{"formula": "Zr4CN3", "sg": "P2/m", "xc": "r2SCAN+SOC", "density of states within about 0.2 eV of the Fermi level [states/eV per atom]": 0.279}
{"formula": "Al₃PtLa₂", "sg": "R-3m", "case": "at 2 GPa", "xc": "r2SCAN-L", "density of states within about 0.2 eV of the Fermi level [states/eV per atom]": 0.523}
{"formula": "Zr₅CN₄", "sg": "P-6m2", "case": "on the lattice of Nb5CN4", "xc": "DFT (LDA)", "density of states within about 0.2 eV of the Fermi level [states/eV per atom]": 0.566}
{"formula": "GaB₃N₂Sb₂", "sg": "Imm2", "xc": "rev-vdW-DF2", "density of states within about 0.2 eV of the Fermi level [states/eV per atom]": 0.212}
{"formula": "PtHf", "sg": "P4/nmm", "xc": "HISS", "density of states within about 0.2 eV of the Fermi level [states/eV per atom]": 0.571, "mean Fermi velocity [10⁵ m/s]": 4.950}
{"formula": "Ti₆N", "sg": "Cmmm", "xc": "hybrid DFT (HSE06)", "density of states within about 0.2 eV of the Fermi level [states/eV per atom]": 0.341, "shear modulus (Hill average) [GPa]": 100.4, "Young's modulus (Hill average) [GPa]": 243.7, "Poisson's ratio (Hill average)": 0.214, "longitudinal speed of sound in a polycrystal [km/s]": 7.619, "transverse speed of sound in a polycrystal [km/s]": 4.596}
{"formula": "BaSr", "sg": "P63/mmc", "xc": "DFT (r2SCAN)", "density of states within about 0.2 eV of the Fermi level [states/eV per atom]": 1.319, "Drude plasma energy (mean over directions) [eV]": 1.877, "Drude plasma energy (in the basal plane) [eV]": 1.870, "Drude plasma energy (along c) [eV]": 1.891, "resistivity times mean free path, ρλ (mean over directions) [10⁻¹⁶ Ω m²]": 43.43, "resistivity times mean free path, ρλ (in the basal plane) [10⁻¹⁶ Ω m²]": 44.80}
{"formula": "WCo", "sg": "Pmma", "case": "-0.75% biaxial strain in the (001) plane", "xc": "DFT (PBEsol)", "density of states within about 0.2 eV of the Fermi level [states/eV per atom]": 0.859, "mean Fermi velocity [10⁵ m/s]": 3.809, "energy relative to the unstrained cell [meV/atom]": 2.584, "mean in-plane stress, positive in tension [GPa]": -4.451}
{"formula": "Cu₂Ti", "sg": "P6/mmm", "xc": "DFT (LDA)", "density of states within about 0.2 eV of the Fermi level [states/eV per atom]": 0.705, "mean Fermi velocity [10⁵ m/s]": 4.123}
{"formula": "YTiSe", "sg": "P4/nmm", "xc": "hybrid DFT (HSE06)", "density of states within about 0.2 eV of the Fermi level [states/eV per atom]": 0.213, "spin polarisation near the Fermi level [%]": -38.89, "shear modulus (Hill average) [GPa]": 51.57, "Young's modulus (Hill average) [GPa]": 127.3, "elastic constant C11 [GPa]": 140.3, "elastic constant C12 [GPa]": 82.04}
{"formula": "delafossite CoPdO₂", "sg": "R-3m", "case": "at 10 GPa", "xc": "DFT (r2SCAN)", "density of states within about 0.2 eV of the Fermi level [states/eV per atom]": 0.110, "Drude plasma energy (mean over directions) [eV]": 3.955, "Drude plasma energy (in the basal plane) [eV]": 4.841, "resistivity times mean free path, ρλ (mean over directions) [10⁻¹⁶ Ω m²]": 22.68, "resistivity times mean free path, ρλ (in the basal plane) [10⁻¹⁶ Ω m²]": 15.14, "measured": "CoPdO2 (R-3m) at ambient pressure: plasma energy = 0.285 eV (single crystal, along c, 295 K, polarized reflectance), plasma energy = 4.09 eV (single crystal, in the basal plane, Drude fit to the optical conductivity)"}
{"formula": "AuTi₆As₂", "sg": "P-62m", "xc": "hybrid DFT (HSE06)", "density of states within about 0.2 eV of the Fermi level [states/eV per atom]": 0.466}
{"formula": "B2 GaCo", "xc": "DFT (LDA)", "density of states within about 0.2 eV of the Fermi level [states/eV per atom]": 0.687, "mean Fermi velocity [10⁵ m/s]": 2.739}
{"formula": "HfTiPdCu", "sg": "P4mm", "xc": "MS2", "density of states within about 0.2 eV of the Fermi level [states/eV per atom]": 0.547, "mean Fermi velocity [10⁵ m/s]": 3.801}
{"formula": "Al₂Ag₃Cu₃", "sg": "P-62m", "case": "on the lattice of Au3Ag3Al2", "xc": "LAK", "density of states within about 0.2 eV of the Fermi level [states/eV per atom]": 0.246}
{"formula": "Ni3Zn", "sg": "Pm-3m", "case": "on the lattice of Ni3Al", "xc": "DFT (PBEsol)", "density of states within about 0.2 eV of the Fermi level [states/eV per atom]": 1.045, "mean Fermi velocity [10⁵ m/s]": 2.454, "spin polarisation near the Fermi level [%]": -40.05, "largest spin moment on one atom [μB]": 0.435}
{"formula": "Pt₄RuTa", "sg": "F-43m", "case": "on the lattice of TaRuNi4", "xc": "DFT (r2SCAN)", "density of states within about 0.2 eV of the Fermi level [states/eV per atom]": 0.699}
{"formula": "Mg₂CdOTe₂", "sg": "C222", "xc": "PBEsol+D3", "density of states within about 0.2 eV of the Fermi level [states/eV per atom]": 0.057}
{"formula": "Sc₂AsBi", "sg": "P6₃/mmc", "case": "at 1.5 GPa", "xc": "DFT (LDA)", "density of states within about 0.2 eV of the Fermi level [states/eV per atom]": 0.439}
{"formula": "Ni2RhAl", "sg": "P4/mmm", "case": "on the lattice of Pt2RhAl", "xc": "hybrid DFT (HSE06)", "density of states within about 0.2 eV of the Fermi level [states/eV per atom]": 0.457, "spin polarisation near the Fermi level [%]": -52.08, "largest spin moment on one atom [μB]": 0.879}
{"formula": "RuCoNiAl3", "sg": "P4mm", "case": "+2% biaxial strain in the (110) plane", "xc": "DFT (r2SCAN)", "density of states within about 0.2 eV of the Fermi level [states/eV per atom]": 0.355, "energy relative to the unstrained cell [meV/atom]": 12.09, "mean in-plane stress, positive in tension [GPa]": 7.642}
{"formula": "HfGe", "sg": "Cmcm", "xc": "r2SCAN-L", "density of states within about 0.2 eV of the Fermi level [states/eV per atom]": 0.373, "energy relative to the Fm-3m structure [meV/atom]": 48.51}
{"formula": "YC6", "sg": "R-3m", "case": "on the lattice of CaC6", "xc": "DFT (LDA)", "density of states within about 0.2 eV of the Fermi level [states/eV per atom]": 0.222}
{"formula": "TiRhPtAl", "sg": "I-4m2", "xc": "hybrid DFT (HSE06)", "density of states within about 0.2 eV of the Fermi level [states/eV per atom]": 0.125, "shear modulus (Hill average) [GPa]": 98.58, "Young's modulus (Hill average) [GPa]": 257.4, "elastic constant C11 [GPa]": 299.4, "elastic constant C12 [GPa]": 188.4, "elastic constant C13 [GPa]": 163.2}